| compound | symmetry | functional | result | measured |
|---|---|---|---|---|
| cubic MnAuSb (manganese gold antimonide) | F-43m | BEEF-vdW | density of states within about 0.4 eV of the Fermi level 0.613 states/eV per atom; spin polarisation near the Fermi level -50.72 %; largest spin moment on one atom 4.221 μB; magnetocrystalline anisotropy (positive for an easy axis) 0.000 meV/atom; magnetocrystalline anisotropy per volume (positive for an easy axis) 0.000 MJ/m³; orbital moment of the most magnetic element 0.021 μB | ordered moment = 4.2 μB (for Mn) |
| monoclinic Hf5ZrN5 (hafnium zirconium nitride) | C2/m | HSE06 | density of states within about 0.4 eV of the Fermi level 0.297 states/eV per atom | - |